Calculated properties

Task: estimate the PET-OMat-S (machine-learned potential) result for RuRhNiAl3 [P4mm].
Answer: lowest q = 0 optical phonon frequency ν_opt (minus sign if imaginary) 116.3 cm⁻¹

Task: estimate the PBEsol result for β-Na3SbS4.
Answer: lowest q = 0 optical phonon frequency ν_opt (minus sign if imaginary) 66.48 cm⁻¹, average electronic part of the relative permittivity 5.081, n_avg (long-wavelength limit, mean over directions) 2.254 and refractive index difference n_e − n_o 0.000

Task: estimate the PBEsol result for ScAu2 [I4/mmm].
Answer: lowest q = 0 optical phonon frequency ν_opt (minus sign if imaginary) 98.87 cm⁻¹

Task: estimate the PBEsol result for FeAu3 [Pm-3m] (remark: not the ground state).
Answer: lowest q = 0 optical phonon frequency ν_opt (minus sign if imaginary) 74.73 cm⁻¹

Task: estimate the PET-OMat-S (machine-learned potential) result for ReBC [P63mc].
Answer: lowest q = 0 optical phonon frequency ν_opt (minus sign if imaginary) 77.38 cm⁻¹

Task: estimate the PET-OMAD-S (machine-learned potential) result for GaVO4 [I-4m2].
Answer: lowest q = 0 optical phonon frequency ν_opt (minus sign if imaginary) -311.1 cm⁻¹

Q: What does optB88-vdW give for NbS2 [P-3m1] (+1% biaxial strain in the (0001) plane)?
A: The lowest q = 0 optical phonon frequency ν_opt (minus sign if imaginary) is 188.4 cm⁻¹.

Q: What does PBEsol give for tetragonal perovskite BaTiO3 (-2% uniaxial strain along [100])?
A: The lowest q = 0 optical phonon frequency ν_opt (minus sign if imaginary) is -130.9 cm⁻¹.

Q: What does GFN1-xTB (tight binding) give for wurtzite AlP [P63mc] (-3.6% biaxial strain in the (11-20) plane)?
A: The lowest q = 0 optical phonon frequency ν_opt (minus sign if imaginary) is 83.15 cm⁻¹.

Task: estimate the MACE-MPA-0 (machine-learned potential) result for PbSrSn2O6 [Fm-3m].
Answer: lowest q = 0 optical phonon frequency ν_opt (minus sign if imaginary) -177.5 cm⁻¹

Q: What does r2SCAN give for rock salt LiCl (+4.5% biaxial strain in the (110) plane, other dimensions held)?
A: The lowest q = 0 optical phonon frequency ν_opt (minus sign if imaginary) is 87.55 cm⁻¹, the average electronic part of the relative permittivity is 2.722 and the n_avg (long-wavelength limit, mean over directions) is 1.650.
Experimentally, unstrained LiCl (Fm-3m) has an electronic permittivity of 2.7 (table mostly at 300 K) and a refractive index of 1.662 (at 589.3 nm, immersion method).

Q: What does PET-OMat-S (machine-learned potential) give for hcp Rh (+0.8% uniaxial strain along [11-20])?
A: The lowest q = 0 optical phonon frequency ν_opt (minus sign if imaginary) is 134.8 cm⁻¹.

Task: estimate the PBE result for AlTaO4 [I-4m2] (-3% biaxial strain in the (001) plane, other dimensions held).
Answer: lowest q = 0 optical phonon frequency ν_opt (minus sign if imaginary) 161.2 cm⁻¹, average electronic part of the relative permittivity 4.403, n_avg (long-wavelength limit, mean over directions) 2.098 and refractive index difference n_e − n_o 0.021

Task: estimate the PET-OMat-S (machine-learned potential) result for Ga3AlAs3Bi [Pm].
Answer: lowest q = 0 optical phonon frequency ν_opt (minus sign if imaginary) 36.02 cm⁻¹

Task: estimate the PBEsol result for MgSc2GeO6 [P21/c] (at 5 GPa).
Answer: lowest q = 0 optical phonon frequency ν_opt (minus sign if imaginary) 106.6 cm⁻¹, average electronic part of the relative permittivity 4.593 and n_avg (long-wavelength limit, mean over directions) 2.143

Task: estimate the r2SCAN result for HfGe3O8 [P-42m].
Answer: lowest q = 0 optical phonon frequency ν_opt (minus sign if imaginary) -201.5 cm⁻¹, average electronic part of the relative permittivity 4.502 and n_avg (long-wavelength limit, mean over directions) 2.122

Task: estimate the WC result for an atomically thin sheet of HfSSe (+1% biaxial strain in its plane).
Answer: lowest q = 0 optical phonon frequency ν_opt (minus sign if imaginary) 106.5 cm⁻¹

Q: What does SevenNet-0+D3(BJ) (machine-learned potential) give for Hf2ZrS6 [R-3]?
A: The lowest q = 0 optical phonon frequency ν_opt (minus sign if imaginary) is 62.22 cm⁻¹.

Q: What does PET-MAD-S 1.6 (machine-learned potential) give for HgCd5Se5Te [Cm]?
A: The lowest q = 0 optical phonon frequency ν_opt (minus sign if imaginary) is 22.87 cm⁻¹.

Q: What does r2SCAN give for Na3As [Fm-3m]?
A: The lowest q = 0 optical phonon frequency ν_opt (minus sign if imaginary) is 95.79 cm⁻¹.

Q: What does CHGNet 0.3.0 (machine-learned potential) give for MgZn2O3 [P3m1]?
A: The lowest q = 0 optical phonon frequency ν_opt (minus sign if imaginary) is 53.42 cm⁻¹.

Q: What does PET-MAD-S 1.6 (machine-learned potential) give for PtSb2 [Pa-3] (on the lattice of AuSb2)?
A: The lowest q = 0 optical phonon frequency ν_opt (minus sign if imaginary) is 68.81 cm⁻¹.

Task: estimate the PET-OMAD-S (machine-learned potential) result for RbKH2 [P4/mmm].
Answer: lowest q = 0 optical phonon frequency ν_opt (minus sign if imaginary) 61.37 cm⁻¹

Task: estimate the PBEsol result for Bi2SbTe3 [P-3m1].
Answer: lowest q = 0 optical phonon frequency ν_opt (minus sign if imaginary) 56.59 cm⁻¹

Task: estimate the PBE result for GeTiO4 [P-421m] (on the lattice of HfTiO4).
Answer: lowest q = 0 optical phonon frequency ν_opt (minus sign if imaginary) -212.4 cm⁻¹

Task: estimate the SevenNet-0 (machine-learned potential) result for GaB4P4As [R3m].
Answer: lowest q = 0 optical phonon frequency ν_opt (minus sign if imaginary) 68.49 cm⁻¹

Q: What does PET-OMat-S (machine-learned potential) give for CuAuGe2 [Pmn21]?
A: The lowest q = 0 optical phonon frequency ν_opt (minus sign if imaginary) is 25.73 cm⁻¹.

Task: estimate the PBE result for AgCrS2 [R3m].
Answer: lowest q = 0 optical phonon frequency ν_opt (minus sign if imaginary) 30.69 cm⁻¹

Q: What does PBE give for t-ZrO2 (at 2 GPa)?
A: The lowest q = 0 optical phonon frequency ν_opt (minus sign if imaginary) is 88.15 cm⁻¹, the average electronic part of the relative permittivity is 5.500, the n_avg (long-wavelength limit, mean over directions) is 2.345 and the refractive index difference n_e − n_o is -0.149.
Measurements on ZrO2 (phase not stated) at ambient pressure find a size of the birefringence of 0.07. Measurements on ZrO2 (tetragonal, P42/nmc) find a refractive index of 2.05 (film, visible region, approximate). Measurements on ZrO2 (tetragonal, P42/nmc) at ambient pressure find an electronic permittivity of 4.9 (average over directions).

Q: What does SevenNet-0 (machine-learned potential) give for Sr2PbSnO6 [Fm-3m]?
A: The lowest q = 0 optical phonon frequency ν_opt (minus sign if imaginary) is -188.0 cm⁻¹.

Task: estimate the BLYP result for corundum-type In2S3 (+0.8% biaxial strain in the (0001) plane).
Answer: lowest q = 0 optical phonon frequency ν_opt (minus sign if imaginary) 49.16 cm⁻¹

Task: estimate the PET-OMat-S (machine-learned potential) result for L12 Pd3Au [Pm-3m].
Answer: lowest q = 0 optical phonon frequency ν_opt (minus sign if imaginary) 117.2 cm⁻¹